With DFT (LDA), we obtain for CsCl-type AlIr (same cell size and shape as AlCu) a calculated band-gap energy of 0.00 eV.
In the lab, unstrained SiO2 (P42/mnm) shows an optical gap of 8.75 eV (single crystal, 290 K, optical absorption threshold). Calculations on beta-quartz silica ((0001) plane strained biaxially by -0.8%) with HSE06@PBE yield a calculated E_g (direct) of 7.609 eV.
Calculations on Ti2Si3C5 (#156) (+1% strain along [0001], no Poisson relaxation) with DFT-PBEsol (remark: doubtful) yield an average high-frequency dielectric constant of 11.85 and a long-wavelength refractive index n_∞ averaged over polarisation directions of 3.442.
Experimentally, unstrained CuO (C2/c) has a volume of 10.13 Å³/atom (diffraction). Calculations on CuO (P42/mmc) (+1% biaxial strain in the (001) plane) with DFT (LDA) yield an atomic volume of 10.5 Å³/atom.
With CHGNet 0.3.0+D3(BJ) (machine-learned potential), we obtain for α-lithium aluminate (uniaxially strained by +0.8% along [1-100]) (remark: without LO-TO splitting) a highest Γ-point phonon frequency of 641 1/cm.
Calculations on HfMn6Sn6 (#191) with DFT-PBEsol yield a net magnetization of 0.98 μB per atom.
With rev-vdW-DF2, we obtain for Sc2Ge2Se5 (P-3m1) a m_e* of 0.24 m0.
With PET-OMat-S (machine-learned potential), we obtain for InScN2 (#156) (remark: without LO-TO splitting) a highest Γ-point phonon frequency of 614 1/cm.
Experiment gives TiO (C2/m) a volume of 10.80 Å³/atom (diffraction). With DFT-PBE, we obtain for α-TiO (C2/m) an atomic volume of 10.9 Å³/atom.
Calculations on Hg2SeTe (#160) with Stillinger-Weber (force field) yield an atomic volume of 30.8 Å³/atom.
Calculations on Al2AsP (#156) (ε_biax = +3% in the (10-10) plane, all other strains zero) with DFT-PBE yield a mean nearest-neighbour (NN) spacing of 2.453 Å, a shortest As–neighbor distance in the first coordination shell of 2.483 Å and a longest center-to-vertex distance in the As coordination polyhedron of 2.552 Å.
Experiment gives LaTiO3 (Pnma) an ordered moment of 0.45 μB (for Ti, 10 K, G-type antiferromagnet, powder neutron diffraction). With RPBE, we obtain for LaTiO3 (P3m1) a density of states N(E) averaged over approximately E_F ± 0.2 eV of 0.456 states/eV per atom, a spin polarization near E_F of 99.28 % and a max. atomic spin moment m_s of 0.787 μ_B.
Calculations on NbMnCoTl (#216) with DFT-PBEsol (remark: not the ground state) yield a calculated band-gap energy of 0.00 eV.
With DFT-PBEsol, we obtain for BaSr3 (Fm-3m) an elastic stiffness c44 of 12.86 GPa and an isotropic Poisson ratio (VRH) of 0.274.
Calculations on HfZrC2 (#166) ((0001) plane strained biaxially by -1.5%) with PET-OMAD-S (machine-learned potential) yield an E_strained − E_unstrained of 7.464 meV/atom and an average of the two in-plane principal stresses (tension taken as positive) of -6.688 GPa.
Measurements on unstrained AgGaSe2 (I-42d) find a highest zone-centre phonon of 252 cm⁻¹ (by infrared spectroscopy). Calculations on chalcopyrite silver gallium selenide ((001) plane strained biaxially by -2.4%) with CHGNet 0.3.0 (machine-learned potential) (remark: without LO-TO splitting) yield a highest Γ-point phonon frequency of 202 1/cm.